Simulation summary

According to HSE06, Th4TiGe4MoN14 (P-4) has a computed lowest direct bandgap of 3.08 eV, a computed SOC-corrected band gap of 2.94 eV, a crystal density of 7.61 g/cc and a ΔE vs. competing phases of 45 meV/atom.
At the HSE06 level, Cs2ZnSnS4 (C2/c) shows a computed lowest direct bandgap of 2.57 eV.
According to HSE06, zinc-blende ScN (F-43m) has a computed lowest direct bandgap of 3.65 eV, a crystal density of 3.40 g/cc and a ΔE vs. competing phases of 346 meV/atom. In experiments on ScN (phase not stated), the density is 4.21 g/cm³ (theoretical density, cubic). In experiments on ScN (rock-salt, Fm-3m), the smallest direct gap is 2.1 eV.
According to HSE06, orthorhombic GdFeO3 has a computed lowest direct bandgap of 3.63 eV and a computed SOC-corrected band gap of 3.63 eV. When GdFeO3 (Pnma) is measured, the band gap is 2.21 eV (powder, UV-vis absorption) and the band gap is 2.18 eV (powder, UV-vis diffuse reflectance).
According to r²SCAN+U, Cd3MnO4 (Pm-3m) has a computed lowest direct bandgap of 0.45 eV.
According to HSE06, ordered Ga0.2Al0.8P (Cmc21) has a computed lowest direct bandgap of 2.54 eV and a computed SOC-corrected band gap of 2.49 eV.
At the HSE06+D3 level, PbSbS2F (C2/m) shows a computed lowest direct bandgap of 1.83 eV and a crystal density of 6.22 g/cc.
At the HSE06 level, Cs2SiTe3 (C2/m) shows a computed lowest direct bandgap of 1.95 eV.
According to HSE06, Ag3AsO4 (P-43n) has a computed lowest direct bandgap of 1.38 eV and a computed SOC-corrected band gap of 1.22 eV. In experiments on it, the band gap is 1.6 eV (powder) and the band gap is 1.55 eV (powder, diffuse reflectance).
At the r²SCAN+U+rVV10 level, ZrMoO2F6 (Amm2) shows a computed lowest direct bandgap of 4.43 eV.
According to r²SCANh, CaCdTaN3 (Cc) has a computed lowest direct bandgap of 3.55 eV, a crystal density of 6.53 g/cc and a ΔE vs. competing phases of 78 meV/atom.
According to HSE06, Li7I8 (C2) has a computed lowest direct bandgap of 3.05 eV.
At the r2SCAN level, ScSnS3 (R-3) shows a computed lowest direct bandgap of 1.11 eV.
According to HSE06, Sn3TeSe2 (Pnma) has a computed lowest direct bandgap of 0.84 eV.
According to HSE06, Hf2ZrO3N2 (Cmcm) has a computed lowest direct bandgap of 4.43 eV.
According to HSE06, Tl3AsO4 (P63) has a computed lowest direct bandgap of 3.58 eV.